SnGeO4 (Cmmm) was studied in r2SCAN with independent particles and HSE06's gap, where its Abbe number equals 35.6, its spread of the onset of absorption between polarisations equals 0.80 eV, its electronic permittivity by independent particles equals 3.77, its limiting solar efficiency of a film 500 nm thick equals 0.3 % and its absorption coefficient at 589 nm equals 0.00 per μm.

Ba2CaGe2N2(110) (P2_1/m) was studied in r2SCAN, where its surface energy equals 0.66 J/m2.

MnV2O5(011) (Cmcm) was studied in r2SCAN, where its ionization potential equals 5.25 eV.

2H-YCuO2 (P6_3/mmc) was studied in DD-RSH-CAM with spin-orbit coupling, where its calculated band gap equals 5.00 eV. As measured, YCuO2 (phase not stated) has an optical gap of 3.5 eV.

Within strained cells' stresses (r2SCAN), columbite CaNb2O6 is found to have a longitudinal modulus, as AMSET was given it of 181 GPa.

Within r2SCAN+rVV10, La3InSe6 (Cmc21) is found to have a formation energy of -1.93 eV/atom.

TiTa2C2 (C2/c) was studied in r2SCAN, where its bulk modulus equals 233 GPa.

NaSrHg (Pnma) was studied in r2SCAN+rVV10, where its magnetic moment equals 0.00 μB/atom.

Y2CuS (Cmcm) was studied in r2SCAN, where its density equals 5.27 g/cm³, its energy above competing phases equals -13 meV/atom, its cohesive energy equals 5.05 eV/atom and its states at Fermi level equals 0.50 per eV per atom.

Within Meep, on r2SCAN, HfZnAl (Imma) is found to have a wire-grid extinction ratio at 365 nm of 33.1 dB and a wire-grid transmittance at 365 nm of 65 %.

Within r2SCAN, for the best-conducting or the mean polarisation, La2Zn5Sn (Cmcm) (remark: above a zero of ε1 at 1.09 eV that is too damped to count) is found to have an energy of the lowest plasmon for the best-conducting or the mean polarisation of 12.70 eV.

Within Boltzmann equation in PET-OMat, on a structure that the potential relaxed and DFT didn't, BaMgCrF7 (P2_1/c) (temperature: 300) (remark: without scattering by spins) is found to have a mean lattice thermal conductivity at 300 K by the Boltzmann equation in a learned potential of 1.46 W/(m K), a lattice thermal conductivity in its best direction at 300 K by the Boltzmann equation in a learned potential of 1.69 W/(m K), a lattice thermal conductivity in its worst direction at 300 K by the Boltzmann equation in a learned potential of 1.33 W/(m K), a ratio of the best direction's lattice thermal conductivity to the worst's at 300 K by the Boltzmann equation in a learned potential of 1.27, a mean lattice thermal conductivity with one isotope of each element at 300 K by the Boltzmann equation in a learned potential of 1.47 W/(m K) and a lattice thermal conductivity along a at 300 K by the Boltzmann equation in a learned potential of 1.35 W/(m K).

V8Sn (I4/mmm) was studied in r2SCAN+rVV10, where its magnetic moment equals 0.00 μB/atom.

FeSi-type RuSi (P213) (temperature: 300, grain: 50, mass of: Si, mass: 72.6) was studied in Boltzmann equation in r2SCAN, with Si's mass set to 72.6, where its share of the lattice thermal conductivity that is tunnelling between modes at 300 K by the Boltzmann equation in r2SCAN, with one element's mass changed equals 1.51 %, its share of the heat-carrying phonons' scattering that is by four-phonon collisions at 300 K by the Boltzmann equation in r2SCAN, with one element's mass changed equals 4.1 %, its free path beyond which half of the heat is carried at 300 K by the Boltzmann equation in r2SCAN, with one element's mass changed equals 34.9 nm, its lattice thermal conductivity along a at 300 K by the Boltzmann equation in r2SCAN, with one element's mass changed equals 11.23 W/(m K), its lattice thermal conductivity along b at 300 K by the Boltzmann equation in r2SCAN, with one element's mass changed equals 11.23 W/(m K) and its lattice thermal conductivity along c at 300 K by the Boltzmann equation in r2SCAN, with one element's mass changed equals 11.23 W/(m K).

Within r2SCANh, X2-Sc2SiO5 is found to have a calculated least direct gap of 6.08 eV, a density of 3.53 g/cm³ and an energy above competing phases of 16 meV/atom. As measured, it has a density of 3.52 g/cm³ (monoclinic C2/c, single crystal).

CaAg10Al2(001) (Immm) was studied in r2SCAN, where its surface energy equals 0.98 J/m2.

Within r2SCAN, Tm2Ta3Si4 (P2_1/c) is found to have a density of 10.56 g/cm³, an energy above competing phases of -72 meV/atom and a states at Fermi level of 0.38 per eV per atom.

Within HSE06, Ca4Sb2Te (I-42d) is found to have a lattice thermal conductivity in its best direction at 300 K by the Boltzmann equation in HSE06 of 1.64 W/(m K).

Within r2SCAN, La3Pd4Zn7 (C2/m) is found to have a magnetic moment of 0.00 μB/atom.

The (021) surface of HfTi3C4 (Cmmm) was studied in r2SCAN, where its surface energy equals 1.76 J/m2.

Within revTPSS, ScCoRu (Imma) is found to have a magnetic moment of 0.00 μB/atom.

TlICl4 (Fddd) was studied in r2SCAN (remark: with spin-orbit coupling), where its energy above competing phases equals 65 meV/atom.

chalcostibite CuSbS2 was studied in r2SCAN+rVV10, where its volume equals 20.5 Å³/atom. Measurements on it find a volume of 20.69 Å³/atom (diffraction).

Sr5Hg2(111) (C2/c) was studied in PBEsol, where its work function equals 2.52 eV.